Computed values

VZrO$_{4}$ [I4$_{1}$/a]
functional: r2SCAN
volume: 10.7 Å³/atom

ScZrN2 [R-3m], spin-orbit: if heavy
functional: phonons alone in r²SCAN, at 300 K
phonon-limited resistivity at 300 K: 13.28 μΩ cm
mean free path of electrons at 300 K in r2SCAN, with any correction for spin-orbit coupling: 8.1 nm

RhAs$_{2}$ (rhodium diarsenide) [P2$_{1}$/c], bands: r2scan, direction: fastest, kelvin: 300, field: 100, length: 50
functional: Monte Carlo on r²SCAN's valleys
maximum drift velocity of electrons: 0.47 10⁷ cm/s
field at which electrons reach 90% of their maximum velocity: 86 kV/cm
drift velocity of electrons at 100 kV/cm: 0.43 10⁷ cm/s
mean energy of electrons at 100 kV/cm: 0.131 eV
mean velocity of electrons over their first 50 nm at 100 kV/cm: 0.46 10⁷ cm/s
electron mobility along the field by Monte Carlo: 350 cm²/(V s)

ZnHf$_{2}$ [I4/mmm]
functional: r2SCAN
formation energy: -0.20 eV/atom

L12 MgAg3 [Pm-3m], (111) surface
functional: r2SCAN
surface energy: 0.93 J/m2

Mn$_{3}$Ti$_{2}$Ge [P6$_{3}$/mmc]
functional: r2SCAN
bulk modulus: 95 GPa

Fe8O9 [P-1]
functional: r²SCAN+U
remark: without LO-TO splitting
highest zone-center phonon: 557 cm-1

TiSi$_{2}$O$_{6}$ [C2/c]
functional: r2SCAN
lattice thermal conductivity in its best direction at 300 K by the Boltzmann equation in r2SCAN: 13.91 W/(m K)
rise in the lattice thermal conductivity in r2SCAN at 300 K with one isotope of each element: 0.45 %

Pb5Zr2Ti3O15 [Cm]
functional: r2SCAN
density: 7.84 g/cm³
energy above competing phases: 20 meV/atom
cohesive energy: 5.89 eV/atom

InMg$_{2}$AgSe$_{4}$ [Cm], (010) face
functional: r²SCAN+rVV10
surface energy: 0.51 J/m2

ScPt2Si [Cmcm]
functional: isotropic Eliashberg theory in r²SCAN
superconducting temperature by isotropic Eliashberg theory: 0.0 K

Nb$_{2}$Ge [Pnma]
functional: r2SCAN
magnetic moment: 0.00 μB/atom

Ca$_{2}$SrSi$_{6}$ [C2/m]
functional: r2SCAN
density: 2.80 g/cm³
energy above competing phases: 18 meV/atom
cohesive energy: 4.18 eV/atom
states at Fermi level: 0.16 per eV per atom

Nb2CAs MAX phase [P63/mmc]
functional: r2SCAN
density: 7.88 g/cm³
energy above competing phases: -6 meV/atom
cohesive energy: 6.59 eV/atom
states at Fermi level: 0.33 per eV per atom
measured: density 8.025 g/cm³ (theoretical density from lattice parameters)

GaSb$_{2}$Te [P4/mmm]
functional: r²SCAN+rVV10
formation energy: -0.05 eV/atom

Ta$_{2}$NiMg$_{2}$O$_{8}$ [C2/c]
functional: HSE06
calculated band gap: 4.92 eV

In$_{2}$Sc$_{6}$O [Fm$\bar{3}$m], (111) face
functional: r2SCAN
work function: 3.82 eV

GaSc$_{3}$C [Pm$\bar{3}$m]
functional: r2SCAN
formation energy: -0.79 eV/atom

Sr3Sc4O9 [R3]
functional: r²SCAN+rVV10
bulk modulus: 137 GPa

Ga$_{3}$ZrY [Cmcm]
functional: r2SCAN
volume: 20.1 Å³/atom

Ag$_{2}$Cs$_{2}$F$_{5}$ [Imma]
functional: HSE06
calculated band gap: 0.00 eV

Sc$_{5}$KSe$_{8}$ [C2/m]
functional: r²SCAN+rVV10
magnetic moment: 0.00 μB/atom

IrSr$_{2}$ [Fm$\bar{3}$m], (111) face
functional: r2SCAN
surface energy: 0.54 J/m2

CrNbP$_{4}$O$_{14}$ [P1], temperature: 600
functional: r²SCAN+U
remark: without scattering by spins
lattice thermal conductivity in its best direction at 600 K by the Boltzmann equation in r2SCAN+U: 2.79 W/(m K)
mean lattice thermal conductivity with one isotope of each element at 600 K by the Boltzmann equation in r2SCAN+U: 2.16 W/(m K)
lattice thermal conductivity along a at 600 K by the Boltzmann equation in r2SCAN+U: 2.63 W/(m K)
lattice thermal conductivity along b at 600 K by the Boltzmann equation in r2SCAN+U: 2.19 W/(m K)
lattice thermal conductivity along c at 600 K by the Boltzmann equation in r2SCAN+U: 1.87 W/(m K)

In2AlN3 [Cmc21]
functional: r2SCAN
bulk modulus: 162 GPa

HgCu$_{2}$GeSe$_{2}$S$_{2}$ [C2], (110) face
functional: r2SCAN
surface energy: 0.41 J/m2

BeHf$_{3}$N [Cmcm], (023) face
functional: r2SCAN
surface energy: 2.21 J/m2

MnSrTeO$_{6}$ [P312]
functional: r²SCAN+U
free path beyond which half of the heat is carried at 300 K by the Boltzmann equation in r2SCAN+U: 35.9 nm
share of the heat-carrying phonons' scattering that is by four-phonon collisions at 300 K by the Boltzmann equation in r2SCAN+U: 5.0 %

Mn$_{5}$C$_{2}$ [C2/c], without spin polarization
functional: r²SCAN+rVV10
formation energy: 0.20 eV/atom

ordered Mg$_{0.5}$Cd$_{0.5}$GeP$_{2}$ [I$\bar{4}$], (103) face
functional: r2SCAN
surface energy: 0.84 J/m2

Bi4Sb3Te [Pm]
functional: r²SCAN+rVV10
bulk modulus: 39 GPa

Al$_{2}$Ge$_{2}$O$_{7}$ [C2/c]
functional: PBEsol
volume: 11.6 Å³/atom
measured: volume 11.39 Å³/atom (diffraction)